DFT results

Task: estimate the r²SCAN result for WMo2Al intermetallic in Ama2 (-1.2% uniaxial strain along [001]).
Answer: lattice parameter a 4.944 angstrom, unit-cell edge length b 7.064 angstrom, cell parameter along the c axis 6.945 angstrom, crystallographic density D_x 11.03 g/cm3, mean distance to the closest neighbouring atom 2.543 angstrom and shortest Al nearest-neighbour distance 2.750 angstrom

Q: What does r²SCAN give for WSiGe2 in P-4m2?
A: The formation energy per atom is 0.9 eV/atom.

Task: estimate the r²SCAN result for Mg3NiO4 (magnesium nickel oxide) in Pm-3m.
Answer: m_e* 1.43 mₑ

Task: estimate the GGA-PBE result for ordered Ge0.5Sn2.5N4 in Pm.
Answer: bulk elastic modulus 83 GPa

Task: estimate the GGA-PBE result for GaVC2 in P63mc.
Answer: harmonic mean of the directional hole effective masses 0.526 mₑ

Task: estimate the GGA-PBEsol result for rutile GeO2 in P42/mnm.
Answer: total (electronic + ionic) dielectric constant 14
As measured, GeO2 (P42/mnm) has a static permittivity of 14.5 (single crystal, in the basal plane, infrared reflectance).

Q: What does PET-OMAD-S (machine-learned potential) give for W2TeO9 in P-3m1 (remark: without LO-TO splitting)?
A: The top zone-centre optical mode is 1023 cm-1.

Task: estimate the GGA-PBE result for EuPd2Ge2 in P4/nmm.
Answer: maximum atom-resolved spin moment 6.488 μB

Task: estimate the LAK result for Ba2ZrTaO6 (barium zirconium tantalum oxide) in P4/mmm (remark: doubtful: it includes the strain energy of another functional's geometry).
Answer: formation energy per atom -3.4 eV/atom

Q: What does MACE-MPA-0 (machine-learned potential) give for w-InN (+1.5% biaxial strain in the (0001) plane, other dimensions held) (remark: without LO-TO splitting)?
A: The top zone-centre optical mode is 531 cm-1.
As measured, InN (F-43m) has a highest zone-centre phonon of 457 cm⁻¹ (film, Raman scattering).

Q: What does HSE06@PBE give for K2PtC2 in P-3m1 (+3% uniaxial strain along [11-20])?
A: The calculated energy gap is 1.7 eV.

Task: estimate the GGA-PBE result for ZnSiSe3 in R3c.
Answer: volume per atom 21 Å³/atom

Task: estimate the GGA-PBEsol result for MgPdO2 (magnesium palladium oxide) in R-3m.
Answer: crystallographic density D_x 6.540 g/cm3, mean distance to the closest neighbouring atom 2.135 angstrom, lattice parameter a 3.070 angstrom, cell parameter along the c axis 15.19 angstrom and average nearest-neighbor distance at the 6-coordinate Pd site 2.276 angstrom

Q: What does GGA-PBE give for TaSbO5 in Pm (-0.8% biaxial strain in the (100) plane)?
A: The harmonic mean of the directional hole effective masses is 1.941 mₑ.

Q: What does r²SCAN give for ordered W0.4Mo0.6 in C2/m (+2% uniaxial strain along [001], other dimensions held)?
A: The D(E) averaged from about 0.2 eV below to about 0.2 eV above E_F is 0.506 states/eV per atom, the energy difference ΔE with respect to the unstrained lattice is 8.119 meV atom⁻¹ and the σ (uniaxial, tension positive) is 8.363 GPa.

Task: estimate the MACE-MPA-0 (machine-learned potential) result for ordered PbZr0.5Ti0.5O3 in I4/m (-1.5% biaxial strain in the (001) plane).
Answer: energy difference ΔE with respect to the unstrained lattice 4.945 meV atom⁻¹ and mean biaxial stress (tension positive) -3.959 GPa

Task: estimate the GGA-PBE result for GdGa3O6 in C2/m.
Answer: crystallographic density D_x 5.918 g/cm3, mean distance to the closest neighbouring atom 1.921 angstrom, lattice parameter a 11.25 angstrom, unit-cell edge length b 3.408 angstrom, cell parameter along the c axis 7.116 angstrom and conventional-cell β 107.9 deg

Q: What does r²SCAN give for Al2Cd2InScO8 in Pm (at 3 GPa)?
A: The m_e* is 0.35 mₑ.

Q: What does GGA-PBEsol give for HfZrS4 in P2/m (remark: doubtful)?
A: The m_e* is 0.53 mₑ.

Q: What does PET-OMat-S (machine-learned potential) give for Ga2CS in R3m (+2% uniaxial strain along [0001]) (remark: without LO-TO splitting)?
A: The top zone-centre optical mode is 573 cm-1.

Q: What does LDA give for Cu4InGa3O8 in C2/m (+1.6% biaxial strain in the (001) plane, other dimensions held)?
A: The mean biaxial stress (tension positive) is 6.852 GPa.

Task: estimate the PET-MAD-S 1.6 (machine-learned potential) result for ordered Ga0.4Al0.6P0.8As0.2 in R3m.
Answer: bulk elastic modulus 77 GPa

Task: estimate the SevenNet-l3i5+D3(BJ) (machine-learned potential) result for 3R-MoS2 in R3m.
Answer: isotropic shear modulus μ (Hill approximation) 31.50 GPa, Young's modulus E in the Hill approximation 81.62 GPa, elastic stiffness coefficient c11 198.8 GPa, elastic stiffness coefficient c12 84.75 GPa, elastic stiffness coefficient c13 19.41 GPa and elastic stiffness coefficient c33 67.56 GPa
When it is measured, the C33 is 48.32 GPa (3-layer polytype, Raman interlayer breathing modes). When MoS2 (phase not stated) is measured, the Young's modulus is 270 GPa (ultrathin 2D layer).

Q: What does GGA-PBEsol give for InGa2Al2P5 in R3m (+3% biaxial strain in the (11-20) plane)?
A: The volume per atom is 22 Å³/atom.